crystal; space group; case; method; remark; result; experiment
ZnInGaSnN4; No. 6; -; M06-SX; doubtful: it includes the strain energy of another functional's geometry; energy relative to the composition-weighted average of ZnGa2SnN4 and ZnIn2SnN4 in their Pmm2 forms 5.779 meV atom⁻¹; -
Be2Re; -; (10-10)-oriented film, approx. thickness 11 Å, Zn instead of the outermost Be; hybrid DFT (HSE06); -; computed bandgap 0.0 eV; -
Y2ScHf3Ir6; No. 71; -; DFT (r2SCAN); -; mean separation ⟨d⟩ between yttrium and its 14 closest neighbors 3.076 Å; -
Ca3TaN3; No. 63; (001) surface, film thickness 5.1 Å; BLYP; -; ionization energy 2.3 eV; -
Sr2SnO4; P42/ncm; S substituting for O (site 2 of 3), 1 in 16; LC-ωPBE; -; "computed maximum bandgap in the neighbourhood of the Fermi energy 8.835 eV; computed energy gap between occupied and unoccupied states 8.835 eV"; undoped Sr2SnO4 (Cmce): optical gap 4.6 eV (roughly, at an unstated temperature, by optical absorption)
CaTiO3; No. 148; (10-11) surface, film thickness 8.7 Å; r2SCAN+rVV10; -; E_vac − E_CBM 1.1 eV; -
TaNbN2; P321; F substituting for N (next to 2 Nb and 3 Ta), 1 in 18; DFT (PBEsol); -; DOS within ~0.4 eV of EF 0.243 states/eV per atom; -
CaNiGa2; No. 63; -; MACE-MPA-0 (machine-learned potential); -; E_form -0.5 eV per atom; -
SrZnCl4; No. 15; -; DFT (PBEsol); -; "unit cell dimension a 9.106 Å; b 14.26 Å; unit-cell parameter c 6.439 Å"; -
TiTaAl4; No. 119; -; DFT-LDA; -; DOS within ~0.4 eV of EF 0.504 states/eV per atom; -
InGaSeTe; P63mc; sheet, 3 layers; MS1; doubtful; ionization energy 5.7 eV; -
ordered GaSe0.5S0.5; No. 164; ultrathin sheet, 2L; r2SCAN+D3(BJ); -; cleavage energy Ecl 0.3 J/m^2; -
Cs2KCrBr6; No. 225; -; r2SCAN+rVV10; -; maximum local spin moment 2.945 μB; -
TaW3S2Se6; No. 6; neutral W-on-Se antisite defect (site 5 of 6), 24 atoms per supercell; rVV10; -; DOS within ~0.4 eV of EF 0.447 states/eV per atom; -
MgZr; No. 129; (101) surface, film thickness 8.7 Å; DFT (r2SCAN); -; "avg. NN distance rNN 3.036 Å; film thickness (nucleus to nucleus) 7.311 Å; shortest interatomic distance 2.969 Å"; -
Ag4Zn2TiGeSe8; No. 5; -; DFT (PBEsol); -; atomic volume 24 Å3/atom; -
A15 V3Pd; -; Zn-on-vanadium substitution, with 4.17% zinc; DFT (r2SCAN); -; "unit cell dimension a 4.781 Å; mean distance between the dopant and its 14 nearest neighbours 2.788 Å; relative change in volume per atom -0.007 %"; -
Nb2VFe; No. 123; -; MACE-MPA-0 (machine-learned potential); -; atomic volume 15 Å3/atom; -
Pt2Pd13; P-1; neutral Pd vacancy (site 6 of 7), 30-atom cell, Pd-rich; r2SCAN+rVV10; -; formation energy E_f 1.3 eV; -
HfAgCuIn; F-43m; (110) surface, 9.2 Å film; hybrid DFT (HSE06); doubtful: it includes the strain energy of another functional's geometry; surface formation energy 1.3 J/m^2; -
BaN6; No. 11; (010) surface, film thickness 6.5 Å; HISS; -; ionization energy 6.3 eV; -
Nb5Mo; No. 123; (110) surface, film thickness 9.2 Å; r2SCAN+SOC; -; surface formation energy 2.4 J/m^2; -
SnPtO4; -; neutral missing Sn atom in a sheet, 36 atoms per supercell; MS-B86bl; -; E_vac − E_CBM 6.9 eV; -
Sc3SiN; -; (100)-oriented film, thickness ≈ 9 Å, indices referred to the ordered cell; WC; -; computed bandgap 0.0 eV; -
Ca5Pd4Ag; No. 123; (101) surface, film thickness 3.4 Å; PET-OMat-S (machine-learned potential); -; surface formation energy 0.8 J/m^2; -
ZrRhZnIn; No. 216; (110) surface, film thickness 4.6 Å; DFT (PBEsol); -; electron work function 4.4 eV; -
MoAl2Cu3; No. 5; -; DFT-LDA; doubtful: it includes the strain energy of another functional's geometry; energy relative to the composition-weighted average of MoAl5 and MoCu5 in their R32 forms -36.57 meV atom⁻¹; -
Zn3Ga2Se6; No. 146; In-on-Zn substitution, 1-in-9 replacement; hybrid DFT (HSE06); doubtful: it includes the strain energy of another functional's geometry; energy of substitution 1.8 eV; -
Mg2Cd2S3Te; R3m; (11-20) surface, 8.4 Å film; DFT (r2SCAN); -; surface formation energy 0.4 J/m^2; -
WTaAs3; No. 12; (100) surface, film thickness 16.6 Å; hybrid DFT (HSE06); doubtful: it includes the strain energy of another functional's geometry; surface formation energy 0.7 J/m^2; -
MoRuGe; No. 187; (11-20) surface, film thickness 4.2 Å; DFT (r2SCAN); -; surface formation energy 2.2 J/m^2; -
ZrMoO4; I41/amd; -; PBEsol+SOC; -; net spin moment 0.3 μB/atom; -